Simulation summary

| compound | symmetry | case | lab value | theory | remark | result |
|---|---|---|---|---|---|---|
| PbZnO2 | P4/nmm | +2% biaxial strain in the (001) plane | - | DFT-PBEsol | doubtful: the gap is so narrow that the bands may be inverted | direction-averaged hole mass mh (harmonic mean) 0.773 mₑ |
| GaAl₂P₃ | Cm | - | - | GFN1-xTB (tight binding) | - | volume 22 Å³/atom |
| inverse Heusler Mn₂CoAl | - | +2.4% (001) biaxial strain | - | MACE-MPA-0 (machine-learned potential) | - | volume 12 Å³/atom |
| ordered CdS₀.₇₅Se₀.₂₅ | Cm | -4.5% (001) biaxial strain | - | DFT-PBE | - | calculated band gap 0.8 eV |
| InAl₂SbAs₂ | Imm2 | - | - | DFT-r2SCAN | - | ρ 4.571 g/cm3; mean nearest-neighbor separation 2.544 angstrom; unit-cell parameter a 4.212 angstrom; cell length b 4.240 angstrom; unit-cell parameter c 17.92 angstrom; average Sb-site bond length (4 nearest neighbors) 2.701 angstrom |
| PdAg₂ZnAl₄ | Amm2 | -0.8% (010) biaxial strain | - | WC | - | calculated band gap 0.0 eV |
| PdSe₂O₅ | C2/c | - | - | HSE06@PBE | - | calculated band gap 2.6 eV |
| BiSbGa2Te6 | - | sheet, +6% biaxial strain in its plane | - | DFT-PBE | doubtful | ionization potential (IP) 5.3 eV |
| Al₂TaNbO₈ | Cm | - | - | DFT-PBEsol | - | electron effective mass 1.44 mₑ |
| MnCoPtNi | Pmm2 | +0.5% (100) biaxial strain | - | DFT (LDA) | - | calculated band gap 0.0 eV |
| NaAu₂ | Fd3̄m | - | - | vdW-DF-cx | - | N(E) within ~0.2 eV of EF 0.232 states/eV per atom |
| Ge₂Sn | P3m1 | -0.75% (0001) biaxial strain | - | GFN1-xTB (tight binding) | - | volume 27 Å³/atom |
| MnCo₂Ni | P4/mmm | - | - | DFT (LDA) | - | calculated band gap 0.0 eV |
| LaSi₂TaO₈ | I4̄m2 | - | - | SevenNet-0+D3(BJ) (machine-learned potential) | - | formation energy -2.9 eV per atom |
| GeSiCSn | Cm | +0.75% biaxial strain in the (001) plane | - | DFT-r2SCAN | - | N(E) within ~0.2 eV of EF 0.258 states/eV per atom; strain energy Es 0.746 meV/atom; mean in-plane normal stress in the tension-positive convention 1.029 GPa |
| SnGeSSe | Pmc2₁ | +1% (001) biaxial strain | - | optB88-vdW | - | volume 27 Å³/atom |
| CdZn₄SSe₄ | Imm2 | - | - | DFT-r2SCAN | - | electron effective mass 0.13 mₑ |
| Ba₂PbSn₃O₉ | P4/mmm | - | - | DFT-PBEsol | - | calculated band gap 0.8 eV |
| ordered Hf₀.₅Zr₀.₅O₂ | Pc | +2% biaxial strain parallel to (100), zero out-of-plane strain | - | DFT-r2SCAN | - | electron effective mass 1.39 mₑ |
| ordered Hf₀.₆Ti₀.₄N | R3̄m | -2.4% biaxial strain parallel to (0001), zero out-of-plane strain | - | RPBE | - | N(E) within ~0.2 eV of EF 0.373 states/eV per atom |
| MgNiSe2 | Cm | - | - | PET-OMat-S (machine-learned potential) | - | bulk elastic modulus 48 GPa |
| half-Heusler LuNiBi | - | - | - | DFT-PBE | - | wavenumber of the lowest-lying optical phonon at the Brillouin zone centre (negative if imaginary) 124.3 1/cm |
| barium monoferrite (BaFe2S4) | I4/m | +0.8% biaxial strain in the (001) plane | - | DFT-PBE | - | net magnetic moment μ 0.0 μ_B/atom |
| CoPtPdZn | Pmm2 | +1% biaxial strain in the (100) plane | - | SevenNet-l3i5 (machine-learned potential) | - | strain energy Es 1.936 meV/atom; mean in-plane normal stress in the tension-positive convention 2.153 GPa |
| VTa₅C₆ | P3̄m1 | - | - | revTPSS | - | N(E) within ~0.4 eV of EF 0.355 states/eV per atom |
| MgSiN₂ (magnesium silicon nitride) | R3m | +1.5% (0001) biaxial strain | MgSiN2 (Pna21): smallest direct gap = 6.35 eV (film, optical transmittance) | HSE06@PBE | - | calculated minimum direct band gap 2.660 eV |
| LaB₆ (lanthanum hexaboride) | Pm3̄m | - | - | SCAN | - | N(E) within ~0.2 eV of EF 0.124 states/eV per atom |
| MgZnSiO₄ | Imma | +0.8% (001) biaxial strain | - | DFT-PBEsol | - | volume 10 Å³/atom |
| Sn2TeSe | Pmc21 | - | - | rev-vdW-DF2 | - | formation energy -0.4 eV per atom |
| Cd₃BeS₃Se | R3m | - | - | DFT-r2SCAN | - | volume 23 Å³/atom |
| PbZnSSe | P3m1 | +0.75% uniaxial strain along [1-100] | - | vdW-DF2 | doubtful: the gap is so narrow that the bands may be inverted | direction-averaged hole mass mh (harmonic mean) 0.312 mₑ |
| ordered Hf₀.₂₅Ti₀.₇₅O₂ | P2/m | - | - | PBEsol+U | - | calculated minimum direct band gap 2.203 eV |